Calculated properties

Cs2HgGeBr6 [P4/mmm, no. 123], under biaxial strain of -1% in the (001) plane; DFT (PBEsol); calculated band gap: 0.00 eV
gamma-magnesium hydride [Pbcn, no. 60]; DFT (PBEsol); mean electron effective mass: 0.51 m_e
cubic lanthanum aluminate [Pm-3m, no. 221]; DFT (PBE); lowest optical phonon at the zone centre (negative if imaginary): 135.0 cm⁻¹
CaF2-type nickel disilicide, ε = +3.6% along [001], all other strain components zero; PET-OMat-S (machine-learned potential); energy relative to the unstrained cell: 9.548 meV/atom; uniaxial stress, positive in tension: 6.148 GPa
Sn5STe4 [I4/mmm, no. 139], under biaxial strain of +0.5% in the (001) plane; DFT (PBE); strain normal to the (001) plane: -0.042 %
Cd3BeS2Se2 [Cmm2]; DFT (PBEsol); mean electron effective mass: 0.14 m_e
GeBi3GaSe7 [P3m1, no. 156]; r2SCAN+rVV10; volume: 26.3 Å³/atom
TiSn3S8 (titanium tin sulfide) [R-3m, no. 166], under uniaxial strain of +1% in the [11-20] direction; DFT (PBEsol); mean transverse strain: -0.237 %
NaLaZr2O6 [I-42m], +2% biaxial strain in the (001) plane; PET-MAD-S 1.6+D3(BJ) (machine-learned potential); volume: 13.8 Å³/atom
TaNbN2 (tantalum niobium nitride) [P2/m, no. 10]; PET-OMat-S (machine-learned potential); formation energy: -0.94 eV/atom
Ge2Bi3SbTe8, atomically thin sheet, -1.5% in-plane biaxial strain; DFT (PBEsol); calculated smallest direct gap: 1.069 eV
PtNiGa2 intermetallic [P4/mmm, no. 123]; DFT (PBEsol); density of states within about 0.2 eV of the Fermi level: 0.456 states/eV per atom
SnC2O6 [C222, no. 21]; MACE-MPA-0 (machine-learned potential) (remark: doubtful: it relaxed to a cell whose proportions differ from the given one's by over 8%; without LO-TO splitting); highest zone-center phonon frequency: 1072 cm-1
MnVO3 (manganese vanadium oxide) [R3c, no. 161]; DFT (PBEsol) (remark: doubtful: two programs disagree under PBEsol); spin polarisation near the Fermi level: 91.43 %
Al3GaO6 (aluminum gallium oxide) [R-3, no. 148], 29% unlike-species pairs, R-3 ordering; DFT (PBEsol); density: 4.620 g/cm³; mean distance to the nearest neighbour: 1.870 Å; lattice constant a: 4.832 Å; lattice constant c: 26.30 Å
W2MoS4Se2 [P3m1, no. 156], under uniaxial strain of -1% in the [0001] direction; PBE+D3(BJ) (remark: doubtful); mean electron effective mass: 0.65 m_e
Nb2O5 (niobium pentoxide) [Pmmn, no. 59]; DFT (PBEsol); calculated band gap: 2.14 eV; vs experiment: Nb2O5 (phase not stated): band gap 3.4 eV (n-type)
HfTi7Si8 (hafnium titanium silicide) [Fmmm, no. 69]; DFT (PBEsol); density of states within about 0.4 eV of the Fermi level: 0.587 states/eV per atom
LiAuTaCl6 [R3], -3% uniaxial strain along [1-100], other dimensions held; rev-vdW-DF2 (remark: doubtful: the average over energy may be far from the value at the Fermi level itself, and can even change the other way); density of states within about 0.2 eV of the Fermi level: 0.629 states/eV per atom
GeSn7 [P-43m]; DFT (PBEsol); formation energy: 0.02 eV/atom
AlBiO4 [P3121]; DFT (PBE); density: 4.975 g/cm³; mean distance to the nearest neighbour: 1.817 Å; lattice constant a: 5.302 Å; lattice constant c: 12.34 Å; mean distance from the Bi site to its 4 nearest neighbours: 2.018 Å
W3HfS8 (tungsten hafnium sulfide) [P-6m2, no. 187], -3% (0001) biaxial strain, out-of-plane dimension fixed; PBE+D3(BJ); mean distance to the nearest neighbour: 2.418 Å; shortest distance from Hf to its first shell of neighbours: 2.465 Å; longest distance from Hf to its first shell of neighbours: 2.465 Å
TiNbO4 (titanium niobium oxide) [I-4m2, no. 119], under biaxial strain of +1.2% in the (001) plane; DFT (PBE); strain normal to the (001) plane: -1.878 %
LiCrRu2 intermetallic [Fm-3m, no. 225]; DFT (r2SCAN); density of states within about 0.2 eV of the Fermi level: 0.772 states/eV per atom; mean Fermi velocity: 3.700 10⁵ m/s; shear modulus (Hill average): 82.58 GPa; Young's modulus (Hill average): 220.7 GPa; elastic constant C11: 328.2 GPa; elastic constant C12: 172.8 GPa
NbFeCoSi (niobium iron cobalt silicide) [F-43m, no. 216], under uniaxial strain of +1.5% in the [110] direction; DFT (PBEsol); density: 7.984 g/cm³; mean distance to the nearest neighbour: 2.498 Å; shortest distance from Fe to its first shell of neighbours: 2.499 Å; longest distance from Fe to its first shell of neighbours: 2.533 Å; mean transverse strain: -0.498 %
CdZnSSe [P3m1, no. 156]; DFT (LDA); mean electron effective mass: 0.10 m_e
Ge13Si3 [Cm, no. 8]; MACE-MPA-0 (machine-learned potential); formation energy: 0.01 eV/atom
Ta2O5 (tantalum pentoxide) [Pmmn, no. 59]; DFT (PBE); volume: 13.9 Å³/atom; vs experiment: Ta2O5 (Pmmm): volume 12.73 Å³/atom (diffraction)
rutile-type chromium dioxide, TiO2 (rutile) type input geometry; PW91; density of states within about 0.2 eV of the Fermi level: 0.212 states/eV per atom; spin polarisation near the Fermi level: 100 %; largest spin moment on one atom: 2.026 μB
KLaNb2O6 (potassium lanthanum niobium oxide) [P4/mmm, no. 123]; vdW-DF; calculated band gap: 0.00 eV
InScN2 (indium scandium nitride) [P3m1, no. 156]; MACE-MPA-0+D3(BJ) (machine-learned potential); volume: 14.8 Å³/atom
LuIn2GaO6 (lutetium indium gallium oxide) [R3, no. 146]; PET-MAD-S 1.6 (machine-learned potential); elastic constant C44: 69.05 GPa